Calculated properties

formula	symmetry	case	method	remark	result	expt.
Cd1 Mg5 S2 Se4	P1, #1	-	SCAN	-	calculated band gap 2.96 eV	-
CaF2-type platinum dialuminide	-	-	GGA-PBEsol	-	volume 17.1 Å³/atom	volume = 17.20 Å³/atom (diffraction)
MgCdS2	R3m	-0.5% uniaxial strain along [0001]	B1WC	-	calculated smallest direct gap 2.869 eV	-
Al1 Ir1 Mn1 Ta1	F-43m, #216	-	r²SCAN	doubtful: the gap is so narrow that the bands may be inverted	mean electron mass 0.26 m_e	-
tantalum arsenide	P-6m2, #187	-	LDA	-	volume 16.7 Å³/atom	-
Cu3 Mo1	Pmm2, #25	-	mBEEF	-	density of states within about 0.2 eV of the Fermi level 0.570 states/eV per atom; mean Fermi velocity 3.261 10⁵ m/s	-
N1 O1 P1	I212121, #24	-	r²SCAN	-	bulk modulus 58 GPa	N1 O1 P1 (cristobalite-type, I-42d): bulk modulus = 80 GPa (298 K, rough Birch-Murnaghan fit to all P-V data, including above the 12-20 GPa transition, synchrotron X-ray diffraction compression)
Ga1 In1 Se2 Te1	Cm, #8	-2.25% (001) biaxial strain	optPBE-vdW	-	energy relative to the unstrained cell 9.047 meV/atom; mean in-plane stress, positive in tension -2.191 GPa	-
Ca1 O3 Sr2	P-3m1, #164	-1% (0001) biaxial strain	r²SCAN	-	strain normal to the (0001) plane 0.638 %	-
Ta2CuAl	I4/mmm	-	GGA-PBEsol	-	calculated band gap 0.00 eV	-
bromellite (beryllia)	-	-	HSE06+BSE	-	binding energy of the lowest direct exciton 0.921 eV; energy of the lowest bright exciton 8.717 eV; refractive index at 589 nm with excitons 1.785	exciton binding energy = 175 meV, or 0.175 eV (wurtzite), refractive index = 1.719 (hexagonal, 293 K)
Ga5 Nb2 Pd1	C222, #21	-	MACE-MPA-0 (machine-learned potential)	-	bulk modulus 139 GPa	-
Al1 Na1 S4 Sn1	I-4, #82	-	SevenNet-l3i5 (machine-learned potential)	-	energy of formation -0.86 eV/atom	-
Ti3Ir2Pt	P4/mmm	-1.2% biaxial strain in the (001) plane	r²SCAN	-	lowest optical phonon at the zone centre (negative if imaginary) 65.25 cm⁻¹	-
Au2 Eu1 P2 Sr1	Imm2, #44	in the unit cell of SrCaAu2P2	GGA-PBEsol	-	mean distance to the nearest neighbour 2.687 Å; mean distance from the Eu site to its 12 nearest neighbours 3.189 Å	-
Al2 Ga1 P2 Sb1	I-4m2, #119	-	WC	-	mean electron mass 0.36 m_e	-